Formula & Space group & System & Theory & Atomic volume [A^3/atom] & experiment \\
\hline
ordered Si$_{0.5}$Ge$_{0.5}$ & No. 12 & under an applied pressure of 2 GPa & PET-MAD-S 1.6 (machine-learned potential) & 20.9 & - \\
InGaBi2 & P3m1 & - & DFT (PBEsol) & 34.9 & - \\
AlY$_{2}$ & No. 140 & - & MACE-MPA-0 (machine-learned potential) & 27.7 & - \\
Hf2TiRh3 & P4/mmm & - & PET-OMat-S (machine-learned potential) & 16.6 & - \\
ordered Sn$_{2}$Se$_{0.5}$S$_{2.5}$ & No. 6 & - & r²SCAN+rVV10 & 23.6 & - \\
ZrSn2Se4Te2 & P3m1 & +1.5% biaxial strain in the (0001) plane & DFT-LDA & 26.6 & - \\
BPSi$_{2}$ & No. 122 & under an applied pressure of 12 GPa & DFT (PBEsol) & 13.9 & - \\
AsKZn & No. 194 & - & PET-OMat-S (machine-learned potential) & 27.4 & volume = 26.43 Å³/atom (diffraction) \\
F$_{6}$NiPd & No. 148 & - & DFT (PBEsol) & 11.7 & - \\
Cl$_{2}$Cs$_{2}$F$_{4}$Pt & No. 139 & - & r2SCAN meta-GGA & 23.0 & - \\
Ni$_{5}$Sn & No. 65 & - & DFT (PBEsol) & 11.7 & - \\
H$_{5}$IrSr$_{2}$ & No. 107 & uniaxially strained by +3.6% along [001] & DFT (PBEsol) & 13.8 & - \\